[PBEsol] K₂As₂SnS₆ (space group No. 147), uniaxial [112̄0] strain of +0.75%: lattice parameter along the a axis = 6.656 angstrom, length of lattice vector c = 7.209 angstrom, theoretical density = 3.219 g/cc, average nearest-neighbor distance = 2.466 angstrom, smallest first-neighbour distance of sulfur = 2.277 angstrom, largest S–ligand distance in the first coordination shell = 2.571 angstrom [experiment: unstrained K2As2SnS6 (P-3): a = 6.717, c = 7.204 Å (293 K, diffraction); unstrained K2As2SnS6 (phase not stated): density 3.18 g/cm³ (calculated from X-ray cell)]
[r2SCAN] Cd₃ZnS₂Se₂ (space group No. 35): V/N = 25.4 Å3/atom